First-principles data

## strontium cadmium oxide (Sr2CdO3) [I4/mmm]
DFT-LDA results
volume: 15.1 A^3/atom

## InRhF6 [R-3]
DFT (PBEsol) results
volume: 13.2 A^3/atom

## YCoC [P42/mmc]
PBEsol+SOC results
net magnetization: 0.14 Bohr magnetons per atom

## lanthanum cobalt nickel sulfide (La2CoNiS6) [R-3]
optB88-vdW results
volume: 19.1 A^3/atom

## SrMgS2O8 [R-3], +1.5% biaxial strain in the (0001) plane
HSE06 hybrid DFT results
remark: without LO-TO splitting
highest optical phonon frequency at Γ: 1201 1/cm

## TiPt2S3Se3 [Cm]
PET-OMAD-S+D3(BJ) (machine-learned potential) results
remark: without LO-TO splitting
highest optical phonon frequency at Γ: 410 1/cm

## SrPbCu2O2Te2 [P3m1]
HSE06 hybrid DFT results
remark: doubtful: it includes the strain energy of another functional's geometry
ΔHf: -0.89 eV atom⁻¹

## Sr2ScSbO6 [I4/m], +1.6% biaxial strain in the (110) plane, other dimensions held
r²SCAN+rVV10 results
E(ε) − E(0): 8.045 meV atom⁻¹
average in-plane stress (σxx + σyy)/2 (tensile > 0): 5.982 GPa

## Na2Al2SeS3 [P1]
DFT (PBEsol) results
volume: 22.1 A^3/atom

## LuCdPO [R-3m]
r2SCAN meta-GGA results
conduction-band effective mass: 0.29 m_e

## ZnHOF [Pmn21]
RPA@r²SCAN results
ΔHf: -1.81 eV atom⁻¹

## NaBiSeTe [R3m]
HSEsol results
computed minimum direct energy gap: 1.978 eV

## BiSeCl [Pmmn]
r²SCAN+D3(BJ) results
ΔHf: -0.75 eV atom⁻¹

## hafnium zinc aluminum silicide (Hf3ZnAl3Si2) [P-62m]
HSE06 hybrid DFT results
DOS within ~0.2 eV of EF: 0.420 states/eV per atom

## 2H-TaS2 [P63/mmc], +1.5% uniaxial strain along [1-100]
r²SCAN+D3(BJ) results
volume: 19.4 A^3/atom
measured: unstrained TaS2 (P63/mmc): volume 19.18 Å³/atom (diffraction)

## Ba2ZnO2Br2 [C2/m], on the lattice of Sr2ZnO2Br2
DFT (PBEsol) results
εs: 9.6

## brookite TiO2 [Pbca], +1.6% uniaxial strain along [001]
r²SCAN+D3(BJ)-ATM results
lowest zone-centre optic mode frequency (negative when imaginary): 121.6 1/cm
relative permittivity εr (electronic contribution, averaged over directions): 6.336
orientationally averaged refractive index in the long-wavelength limit: 2.517
measured: unstrained TiO2 (brookite, Pbca): refractive index 2.7; unstrained TiO2 (rutile, P42/mnm): electronic permittivity 7.33 (low temperature)

## RbLi2Bi intermetallic [R3m]
WC results
volume: 33.9 A^3/atom

## TlCl2Br [Cm], at 4.5 GPa
HSE06+D3 results
unit cell dimension a: 6.369 Å
lattice parameter b: 11.08 Å
length of lattice vector c: 6.052 Å
density ρ: 5.886 g/cm3
mean nearest-neighbour (NN) spacing: 2.586 Å
minimum first-shell distance around Tl: 2.549 Å

## AlInGaBAs4 [Pm]
HSE06 hybrid DFT results
volume: 21.6 A^3/atom

## Cd2Zn3Se3Te2 [R3m]
r2SCAN meta-GGA results
volume: 27.4 A^3/atom

## copper zinc zirconium selenide (Cu2ZnZrSe4) [I-42m], +1.5% shear strain between [001] and [100]
r2SCAN meta-GGA results
remark: without LO-TO splitting
highest optical phonon frequency at Γ: 263 1/cm

## SbCoF6 [R-3]
DFT (PBEsol) results
net magnetization: 0.35 Bohr magnetons per atom

## TaNbVSi6 [P2]
AM05 results
volume: 13.7 A^3/atom